| Crystal | Space group | Theory | Volume [Å³/atom] | observed |
|---|---|---|---|---|
| ZrSnGeSi3N8 | Pm | r2SCAN+rVV10 | 12.3 | - |
| NaCl-type TlBr | - | SevenNet-l3i5 (machine-learned potential) | 38.6 | TlBr (Pm-3m): volume = 31.52 Å³/atom (diffraction) |
| SnGe5C6 | Cm | DFT (PBEsol) | 12.6 | - |
| Cu2InGaSe4 | I-42m | PET-MAD-S 1.6 (machine-learned potential) | 23.2 | - |
| WMo2S3Se3 | Cm | PBE+D3(BJ) | 18.6 | - |
| ordered Al0.25In0.75P0.25As0.5Sb0.25 | Amm2 | r2SCAN meta-GGA | 22.6 | - |
| WMo | Cmmm | MACE-MPA-0 (machine-learned potential) | 15.8 | - |
| Be2Zn2Se3Te | Pmm2 | SevenNet-l3i5 (machine-learned potential) | 21.9 | - |
| Sn2Si3CGe4 | Imm2 | DFT (PBE) | 22.0 | - |
| ordered GaTe0.5Se0.5 | R3m | PBE+D3(BJ) | 27.0 | - |
| CoPdNi | P3m1 | EAM (force field) | 12.6 | - |
| Li2MgAg4Cd | C2/m | SevenNet-0 (machine-learned potential) | 17.9 | - |
| MnNi2Al | Fm-3m | DFT (PBEsol) | 11.7 | - |
| stibioclaudetite (SbAsO3) | - | PBE+D3(BJ) | 15.9 | volume = 16.22 Å³/atom (diffraction) |
| CsPbBr3 | I4/mcm | DFT (PBE) | 42.1 | CsPbBr3 (Pnma): volume = 39.66 Å³/atom (293 K, diffraction) |
| L12 AlCo3 | - | optB88-vdW | 11.3 | - |
| ZnTa2O6 | C2 | DFT (PBE) | 12.8 | ZnTa2O6 (Pbcn): volume = 11.32 Å³/atom (diffraction) |
| ReNi2In | Fm-3m | SevenNet-l3i5 (machine-learned potential) | 14.1 | - |
| C | Fd-3m | PW91 | 5.7 | volume = 5.67 Å³/atom (313 K, diffraction) |
| CuAl | R-3m | r2SCAN meta-GGA | 13.3 | CuAl (C2/m): volume = 14.03 Å³/atom (diffraction) |
| Mg2LuB6 | Cmmm | PET-OMAD-S (machine-learned potential) | 10.0 | - |
| TiAlO3 | R-3 | SevenNet-0 (machine-learned potential) | 9.7 | - |
| TiAl2 | Cmmm | DFT (PBEsol) | 15.6 | volume = 16.09 Å³/atom (diffraction) |
| rutile SnO2 | P42/mnm | MACE-MPA-0 (machine-learned potential) | 12.5 | volume = 11.91 Å³/atom (diffraction) |